Simulation summary

r2SCAN gives tetragonal Cd5SeTe4 (space group I-4) a mean atomic volume of 34 A^3/atom.
PBEsol gives trigonal Cs2ZrCl6 (space group P-3m1) a mean atomic volume of 30 A^3/atom. When Cs2ZrCl6 (Fm-3m) is measured, the volume is 31.31 Å³/atom (diffraction).
LDA gives trigonal GaAlNAs (space group P3m1) (at 6 GPa) a mean atomic volume of 15 A^3/atom.
HISS gives orthorhombic Sn2GeSi5 (space group Pmm2) a mean atomic volume of 23 A^3/atom.
MS1 predicts that orthorhombic MgZnO2 (space group Cmmm) (-1.5% isotropic strain within the (001) plane) has a mean atomic volume of 12 A^3/atom.
HSE06+D3 gives orthorhombic CSe2 (space group Cmce) (at 4.5 GPa) a mean atomic volume of 22 A^3/atom.
SCAN+rVV10 gives tetragonal Al4Si (space group I4/m) a mean atomic volume of 16 A^3/atom.
r2SCAN gives tetragonal AgCuHgSnS4 (space group I-4) (+1.5% isotropic strain within the (100) plane) a mean atomic volume of 23 A^3/atom.
PBEsol predicts that rhombohedral CsKS (space group R-3m) has a mean atomic volume of 38 A^3/atom.
HSE06 predicts that Heusler MnCo2Si (space group Fm-3m) (+4.5% biaxial strain in the (110) plane) has a mean atomic volume of 12 A^3/atom. In experiments on unstrained MnCo2Si (Fm-3m), the volume is 11.09 Å³/atom (diffraction).
PET-OMAD-S (machine-learned potential) gives monoclinic Al5Sb2As3 (space group Cm) a mean atomic volume of 25 A^3/atom.
r2SCAN gives L12 ZrPt3 (space group Pm-3m) a mean atomic volume of 16 A^3/atom. Experimentally, ZrPt3 (Pm-3m) has a volume of 15.88 Å³/atom (diffraction).
PET-OMat-S (machine-learned potential) gives moganite (SiO2) (+3% isotropic strain within the (100) plane) (remark: doubtful) a mean atomic volume of 15 A^3/atom. As measured, unstrained SiO2 (C2/c) has a volume of 12.67 Å³/atom (298 K, diffraction).
AM05 gives tetragonal KAg2VO4 (space group I-42m) a mean atomic volume of 15 A^3/atom.
PBEsol gives rhombohedral In4NPAs2 (space group R3m) (-1% axial strain in the [1-100] direction) a mean atomic volume of 24 A^3/atom.
PBEsol predicts that trigonal Ca2SF2 (space group P-3m1) has a mean atomic volume of 17 A^3/atom.
HSE06 gives A15 Nb3Pt a mean atomic volume of 17 A^3/atom. Measurements on it find a volume of 17.16 Å³/atom (diffraction).
HSE06 predicts that tetragonal Y2HfN3 (space group I4/mmm) has a mean atomic volume of 13 A^3/atom.
PBEsol gives trigonal Hf2MoSiC4 (space group P3m1) (+2.25% axial strain in the [1-100] direction) a mean atomic volume of 14 A^3/atom.
SevenNet-l3i5 (machine-learned potential) predicts that orthorhombic PbO2 (space group Pnma) has a mean atomic volume of 14 A^3/atom. In the lab, PbO2 (P42/mnm) shows a volume of 13.87 Å³/atom (diffraction).
HSE06 predicts that orthorhombic Ba8Sb3P (space group Amm2) has a mean atomic volume of 42 A^3/atom.
PET-MAD-S 1.6 (machine-learned potential) predicts that Cu2ZnI4 (space group I-42m) has a mean atomic volume of 31 A^3/atom.
HISS gives orthorhombic Zr4RuCu (space group Cmmm) a mean atomic volume of 19 A^3/atom.
r2SCAN gives cubic NbPtIn (space group F-43m) a mean atomic volume of 20 A^3/atom.